First-principles data

compound, space group, system, lab value, functional, remark, calculated band gap E_g [eV]
Fe₂USi₂, I4/mmm, -, "band gap = 0 eV (ThCr2Si2 type, a metal, no gap)", optB88-vdW, doubtful: the cell isn't fully relaxed, 0.0
HgKRbSb, P6₃mc, -, -, DFT-PBEsol, -, 0.0
zircon-type ScVO4, I41/amd, -, "optical gap = 3.49 eV (77 K, lowest band of the luminescence excitation spectrum)", TPSS, -, 2.8
VNb₃S₁₀, Pm, -, -, AK13, -, 0.5
TiMnLaGe₂, I4̄m2, -, -, MS-PBEl, doubtful, 0.0
ordered Ga₀.₂₅In₀.₇₅N, Imm2, -, -, DFT-HSE06, -, 1.0
Sn₃ZnBa, I4mm, -, -, DFT-HSE06, -, 0.0
naphthalene (C₁₀H₈), -, P = 0.5 GPa, C10H8 (P21/c) at ambient pressure: band gap = 5.0 eV (lower end of the quoted range of measured gaps), B3PW91, -, 4.2